We ran r2SCANh on ZrGe7Si16S48 (C2) and found that its atomic volume is 23.0 Å^3/atom.
When RbK2OCl (P4/mbm) is calculated with r2SCAN+rVV10, the atomic volume is 27.1 Å^3/atom.
We ran r2SCAN on AuCa2Pd3Si4 (P-4m2, #115) and found that its atomic volume is 17.7 Å^3/atom.
We ran r2SCAN on LiSc2Rh3 (P4/mmm) and found that its atomic volume is 15.1 Å^3/atom.
When 3R-molybdenum disulphide (R3m, #160) is calculated with HSE06+D3, the atomic volume is 16.6 Å^3/atom. Experimentally, it has a volume of 17.61 Å³/atom (diffraction).
We ran r2SCAN+rVV10 on AlRb6Sb3 (P2_1/m, #11) and found that its atomic volume is 39.7 Å^3/atom. Measurements on it find a volume of 40.44 Å³/atom (diffraction).
We ran r2SCAN on Mg2PRh3 (P4_132, #213) (non-spin-polarized) and found that its atomic volume is 14.8 Å^3/atom.
When SrRe2O8 (strontium perrhenate) (P-3m1, #164) is calculated with r2SCAN, the atomic volume is 17.5 Å^3/atom.
When La2O10Te2W (C2/c, #15) is calculated with r2SCAN+rVV10, the atomic volume is 14.5 Å^3/atom.
When Ho3Pd8Sb4 (Fm-3m, #225) is calculated with r2SCAN, the atomic volume is 19.0 Å^3/atom.
When P2TeY3 (P-3m1, #164) is calculated with r2SCAN, the atomic volume is 24.9 Å^3/atom.
When CsIn5S8 (C2/m, #12) is calculated with r2SCAN+rVV10, the atomic volume is 24.0 Å^3/atom.
When HgC3NH10I3 (P2_1/c, #14) is calculated with r2SCAN+rVV10, the atomic volume is 16.3 Å^3/atom.
We ran HSEsol on AgGaMg2Te4 (I-42m, #121) and found that its atomic volume is 31.4 Å^3/atom.
When IrSSn (P2_1/c, #14) is calculated with r2SCAN, the atomic volume is 18.9 Å^3/atom.
We ran r2SCAN on BaLaIr4Ge4 (P4/mmm) and found that its atomic volume is 19.9 Å^3/atom.